Computed values

trigonal selenium, under biaxial strain of -3% in the (10-10) plane; HSE06+D3(BJ); theoretical band-gap energy 1.61 eV [experiment: unstrained Se (hexagonal selenium, P3121): band gap = 1.8 eV (quoted experimental value)]
Sc4GaAs5 (space group Imm2), using the In4GaAs5 cell parameters; HISS+SOC; theoretical minimum direct band gap 2.358 eV
TlO3Cl (space group R3m); r²SCAN; theoretical band-gap energy 4.86 eV
CaPbSeO6 (space group P312); HISS+SOC; theoretical band-gap energy 4.40 eV
face-centered cubic palladium, +3.6% uniaxial deformation along [110]; GFN1-xTB (tight binding); volume per atom 15.9 Å3/atom [experiment: unstrained Pd (Fm-3m): volume = 14.71 Å³/atom (diffraction)]
LiZrPdAl (space group F-43m); PBEsol; volume per atom 15.6 Å3/atom
tetragonal barium peroxide (space group I4/mmm); r²SCAN+D3(BJ)-ATM; volume per atom 16.5 Å3/atom [experiment: volume = 16.33 Å³/atom (diffraction)]
RhTeS2 (space group C2/m), under biaxial strain of +2.4% in the (001) plane; HISS; lowest optical-branch frequency at the BZ center (negative for an imaginary mode) -34.23 cm⁻¹
TaTiSi2C4 (space group P3m1); PBEsol; lowest optical-branch frequency at the BZ center (negative for an imaginary mode) 71.50 cm⁻¹
HfTa3CN3 (space group P3m1); r²SCAN+SOC; density of states within about 0.2 eV of the Fermi energy 0.357 states/eV per atom
trichromium silicide (space group Pm-3n), under biaxial strain of -1% in the (111) plane; BLYP; theoretical band-gap energy 0.00 eV [experiment: unstrained Cr3Si (A15, Pm-3n): band gap = 0 eV (metallic, no gap)]
InAl2P2As (space group Cm); PBEsol; directionally averaged long-wavelength refractive index 3.099
SrMgInAl2 (space group Imm2); PBEsol; ΔE_f -0.25 eV atom⁻¹
ScSb3SeTe5 (space group Pm); r²SCAN+D3(BJ) (remark: without LO-TO splitting); highest optical phonon frequency at Γ 235 cm⁻¹
AgCNS (space group R3m), +1.5% strain along the [1-100] axis, no transverse cell relaxation; r²SCAN; E(ε) − E(0) 0.413 meV atom⁻¹; axial stress under uniaxial loading (tensile positive) 0.388 GPa
Cu2SiSe3 (space group Cc); r²SCAN; ΔE_f -0.35 eV atom⁻¹